First-principles data

* orthorhombic Nb$_2$O$_5$ [Pmm2, No. 25], +1% biaxial strain in the (010) plane: DFT-PBEsol lattice parameter along the a axis 3.846 Å, b lattice parameter 7.268 Å, lattice parameter c 6.246 Å, density ρ 5.056 g/cm^3, mean nearest-neighbour (NN) spacing 1.923 Å, shortest Nb–X distance (X in the first shell) 1.886 Å [experiment: unstrained Nb2O5 (phase not stated): density 4.47 g/cm³]
* Pb2HfTiO6 [Pmm2], +1% biaxial strain in the (100) plane: DFT-PBEsol lattice parameter along the a axis 3.986 Å, b lattice parameter 8.015 Å, lattice parameter c 4.221 Å, density ρ 9.072 g/cm^3, mean nearest-neighbour (NN) spacing 2.043 Å, shortest Pb–X distance (X in the first shell) 2.494 Å
* orthorhombic Ge$_2$N$_2$O [Imm2, No. 44]: DFT-PBEsol lattice parameter along the a axis 3.070 Å, b lattice parameter 9.232 Å, lattice parameter c 4.878 Å, density ρ 4.546 g/cm^3
* CsW3Cl9 [P-3]: DFT-r2SCAN lattice parameter along the a axis 9.653 Å, lattice parameter c 8.587 Å, density ρ 4.809 g/cm^3, mean nearest-neighbour (NN) spacing 2.511 Å, shortest Cs–X distance (X in the first shell) 3.482 Å, longest Cs–X distance (X = first-shell neighbor) 3.485 Å
* ZrWC2 [Pmm2], -2% uniaxial strain along [001]: DFT-r2SCAN lattice parameter along the a axis 2.878 Å, b lattice parameter 3.091 Å, lattice parameter c 5.285 Å, density ρ 10.56 g/cm^3, mean nearest-neighbour (NN) spacing 2.218 Å, shortest Zr–X distance (X in the first shell) 2.331 Å
* trigonal ordered K$_{0.5}$Li$_{0.5}$NbSe$_2$ [P-3m1, No. 164]: DFT-PBEsol lattice parameter along the a axis 3.522 Å, lattice parameter c 14.81 Å, density ρ 5.715 g/cm^3, mean nearest-neighbour (NN) spacing 2.684 Å, shortest K–X distance (X in the first shell) 3.174 Å, longest K–X distance (X = first-shell neighbor) 3.522 Å
* orthorhombic ordered Ta$_{0.5}$Nb$_{0.5}$N [Pmm2, No. 25], at 10 GPa: DFT (LDA) lattice parameter along the a axis 2.829 Å, b lattice parameter 2.891 Å, lattice parameter c 5.004 Å, density ρ 12.24 g/cm^3, mean nearest-neighbour (NN) spacing 2.181 Å, shortest N–X distance (X in the first shell) 2.174 Å
* CaIn2Si2 [P4mm], +2% biaxial strain in the (001) plane: DFT-PBEsol lattice parameter along the a axis 4.436 Å, lattice parameter c 7.063 Å, density ρ 3.893 g/cm^3, mean nearest-neighbour (NN) spacing 2.785 Å, shortest Si–X distance (X in the first shell) 2.699 Å, longest Si–X distance (X = first-shell neighbor) 3.223 Å
* cubic Dy$_{12}$Mn$_6$Al [Im-3, No. 204]: DFT-PBE lattice parameter along the a axis 9.683 Å
* In2GeSiO7 [Cm], -3% uniaxial strain along [100]: DFT-PBEsol lattice parameter along the a axis 6.402 Å, b lattice parameter 8.869 Å, lattice parameter c 4.883 Å, density ρ 5.405 g/cm^3, mean nearest-neighbour (NN) spacing 1.765 Å, shortest In–X distance (X in the first shell) 2.085 Å
* Zn3WN4 [Pmn21]: DFT-PBEsol lattice parameter along the a axis 6.496 Å, b lattice parameter 5.620 Å, lattice parameter c 5.306 Å, density ρ 7.475 g/cm^3, mean nearest-neighbour (NN) spacing 1.929 Å, shortest W–X distance (X in the first shell) 1.866 Å [experiment: a = 6.56, b = 5.681, c = 5.324 Å (synchrotron powder XRD, on the paper's own axes)]
* monoclinic GeSi$_2$N$_4$ [Pm, No. 6], +3% uniaxial strain along [010]: DFT-PBEsol lattice parameter along the a axis 7.689 Å, b lattice parameter 3.055 Å, lattice parameter c 7.725 Å, density ρ 3.892 g/cm^3, mean nearest-neighbour (NN) spacing 1.755 Å, shortest Si–X distance (X in the first shell) 1.725 Å
* cubic AlGe$_2$TaO$_6$ [Fm-3m, No. 225]: DFT (LDA) lattice parameter along the a axis 7.585 Å, density ρ 6.836 g/cm^3, mean nearest-neighbour (NN) spacing 2.026 Å, shortest Ge–X distance (X in the first shell) 2.682 Å, longest Ge–X distance (X = first-shell neighbor) 2.682 Å
* tetragonal SrCaGaTaO$_6$ [I-4, No. 82], +2.4% biaxial strain in the (001) plane: DFT-r2SCAN lattice parameter along the a axis 5.629 Å, lattice parameter c 7.784 Å, density ρ 6.388 g/cm^3, mean nearest-neighbour (NN) spacing 2.085 Å, shortest O–X distance (X in the first shell) 1.926 Å, longest O–X distance (X = first-shell neighbor) 2.040 Å
* β-Ge$_3$N$_4$ [P6$_3$/m, No. 176]: DFT-PBEsol lattice parameter along the a axis 8.051 Å, lattice parameter c 3.082 Å, density ρ 5.259 g/cm^3, mean nearest-neighbour (NN) spacing 1.836 Å [experiment: a = 8.032, c = 3.078 Å (β); Ge3N4 (rhombohedral, R-3): density 5.25 g/cm³ (pycnometry)]
* Ge4SeTe3 [C2/m], at 8 GPa: DFT-r2SCAN lattice parameter along the a axis 13.27 Å, b lattice parameter 4.004 Å, lattice parameter c 6.926 Å, density ρ 6.892 g/cm^3, mean nearest-neighbour (NN) spacing 2.791 Å, shortest Se–X distance (X in the first shell) 2.752 Å
* monoclinic ordered Sn$_{0.75}$Ge$_{0.25}$O$_2$ [C2/m, No. 12], +2% biaxial strain in the (001) plane: DFT-PBEsol lattice parameter along the a axis 9.498 Å, b lattice parameter 6.403 Å, lattice parameter c 4.594 Å, density ρ 6.617 g/cm^3, mean nearest-neighbour (NN) spacing 1.979 Å, shortest Ge–X distance (X in the first shell) 1.938 Å
* Ga6PAs2Sb3 [Pm], -1.5% uniaxial strain along [001]: DFT-PBE lattice parameter along the a axis 5.957 Å, b lattice parameter 4.206 Å, lattice parameter c 12.45 Å, density ρ 5.133 g/cm^3, mean nearest-neighbour (NN) spacing 2.503 Å, shortest As–X distance (X in the first shell) 2.462 Å
* rhombohedral CsBe$_2$BO$_3$F$_2$ [R32, No. 155]: DFT-PBEsol lattice parameter along the a axis 4.466 Å, lattice parameter c 21.18 Å, density ρ 3.374 g/cm^3, mean nearest-neighbour (NN) spacing 1.625 Å [experiment: a = 4.439, c = 21.125 Å (single crystal)]
* tetrataenite (NiFe), -3% biaxial strain in the (001) plane: DFT-PBEsol lattice parameter along the a axis 2.392 Å, lattice parameter c 3.636 Å, density ρ 9.139 g/cm^3, mean nearest-neighbour (NN) spacing 2.392 Å, shortest Ni–X distance (X in the first shell) 2.392 Å, longest Ni–X distance (X = first-shell neighbor) 2.483 Å [experiment: unstrained NiFe (tetrataenite, P4/mmm): a = 2.533, c = 3.582 Å (X-ray diffraction), density 8.28 g/cm³]
* tetragonal MgFe$_2$F$_8$ [I422, No. 97]: PBE+U lattice parameter along the a axis 5.072 Å, lattice parameter c 10.04 Å
* Ho2NiB6P4 [Pbam]: DFT-PBE lattice parameter along the a axis 5.568 Å, b lattice parameter 11.00 Å, lattice parameter c 6.017 Å
* TiCrN2 [P-3m1], -1% biaxial strain in the (0001) plane: DFT-PBEsol lattice parameter along the a axis 2.926 Å, lattice parameter c 14.21 Å, density ρ 6.050 g/cm^3, mean nearest-neighbour (NN) spacing 2.051 Å, shortest Ti–X distance (X in the first shell) 2.076 Å, longest Ti–X distance (X = first-shell neighbor) 2.091 Å
* rhombohedral TaCo$_3$ [R-3m, No. 166]: DFT-PBEsol lattice parameter along the a axis 5.090 Å, lattice parameter c 18.50 Å, density ρ 12.88 g/cm^3, mean nearest-neighbour (NN) spacing 2.457 Å, shortest Ta–X distance (X in the first shell) 2.538 Å, longest Ta–X distance (X = first-shell neighbor) 2.582 Å [experiment: a = 5.186, c = 18.87 Å (diffraction); TaCo3 (α, Cu3Au type, Pm-3m): density 12.25 g/cm³ (X-ray density, metastable phase, X-ray diffraction)]